compound & symmetry & system & theory & remark & result & lab value \\
\hline
ZnGeN$_2$ & No. 14 & - & PBE & - & crystal density 5.553 g/cm³; ⟨d$_{NN}$⟩ 1.916 Å; a-axis lattice constant 5.555 Å; cell parameter along the b axis 6.457 Å; unit-cell edge length c 5.538 Å; β (conventional cell) 91.22 deg & - \\
orthorhombic InS & - & under 3 GPa & PBE & - & computed direct band gap 1.280 eV & InS (orthorhombic, Pnnm) at ambient pressure: smallest direct gap 2.58 eV (single crystal, 10 K, optical absorption) \\
BaPd$_2$Sb$_2$ & No. 123 & - & rev-vdW-DF2 & - & electronic density of states near the Fermi level (within about 0.2 eV) 0.512 states/eV per atom & - \\
FeCl$_2$ & No. 12 & - & LDA & not the ground state & maximum local spin moment 3.431 μB & FeCl2 (R-3m): ordered moment 4.5 μB (for Fe, neutron diffraction) \\
Nb$_2$O$_5$ & No. 55 & under biaxial strain of +0.75% in the (010) plane & PBE & - & cell volume per atom 18 A^3/atom & unstrained Nb2O5 (C2/c): volume 11.91 Å³/atom (diffraction) \\
ZrSi$_5$N$_8$ & No. 6 & - & PBE & - & electron band mass 1.09 m_e & - \\
ordered Si$_{0.5}$Ge$_{2.5}$N$_4$ & No. 6 & +1.5% [001] uniaxial strain & PBEsol & - & E(ε) − E(0) 1.894 meV per atom; σ$_{uniaxial}$ (tensile > 0) 3.383 GPa & - \\
Hf2Ni2GeSi3 & Pm & - & WC & - & electronic density of states near the Fermi level (within about 0.2 eV) 0.546 states/eV per atom & - \\
NaBiS$_2$ & No. 166 & +1% [11$\bar{2}$0] uniaxial strain & PBE & - & cell volume per atom 25 A^3/atom & - \\
Ca$_2$BiTaO$_6$ & No. 87 & - & LDA & - & ΔH$_f$ -2.9 eV per atom & - \\
NbTi$_3$Si$_2$Ge$_2$ & No. 47 & [001], [010] shear strain component = +1.5% & MACE-MPA-0 (machine-learned potential) & - & E(ε) − E(0) 0.180 meV per atom; shear stress τ 0.242 GPa & - \\
CsCl-type LiAu & Pm-3m & - & PW91 & - & electronic density of states near the Fermi level (within about 0.2 eV) 0.238 states/eV per atom & - \\
Sr2ZrRuO6 & P4/mmm & at 10 GPa & MACE-MPA-0 (machine-learned potential) & - & cell volume per atom 13 A^3/atom & - \\
NiSi2 & Fm-3m & - & r2SCAN & - & cell volume per atom 13 A^3/atom & volume 13.17 Å³/atom (diffraction) \\
ordered Si$_{1.5}$Ge$_{1.5}$N$_4$ & No. 174 & - & LDA & - & electron band mass 0.45 m_e & - \\
YGaAl$_6$O$_{12}$ & No. 1 & at the lattice parameters of YInAl$_6$O$_{12}$ & PBE & - & computed bandgap energy 3.4 eV & - \\
Ba$_3$ZrSn$_2$O$_9$ & No. 123 & -0.5% [001] uniaxial strain & rigid-ion Morse (force field) & - & E(ε) − E(0) 0.293 meV per atom; σ$_{uniaxial}$ (tensile > 0) -1.314 GPa & - \\
HfVS$_4$ & - & nanosheet & PBE & - & net spin moment 0.0 μ_B/atom & - \\
Sr$_3$Zr$_3$In$_2$C$_2$ & No. 115 & - & r2SCAN & - & cell volume per atom 24 A^3/atom & - \\
IrCu$_2$ & No. 164 & -4.5% equibiaxial strain in (0001), other strain components zero & PBE & doubtful & average Fermi velocity 5.321 10⁵ m/s & - \\
ordered Zr$_{0.5}$Hf$_{0.5}$SeTe & - & nanosheet & PBEsol & - & vacuum work function 4.9 eV & - \\
CsPbBr$_3$ & No. 38 & +2.4% [010] uniaxial strain & PBEsol & - & longest Br bond length in the first coordination shell 3.025 Å; avg. transverse strain ε$_T$ -0.344 % & - \\
AuCu$_3$OS & No. 160 & - & PBE & - & single-crystal elastic constant C44 4.58 GPa & - \\
CoAuAs$_2$S$_2$ & No. 4 & +3% equibiaxial strain in (010), other strain components zero & PBE & - & ⟨d$_{NN}$⟩ 2.395 Å; shortest As–X distance (X in the first shell) 2.345 Å; longest As bond length in the first coordination shell 2.698 Å & - \\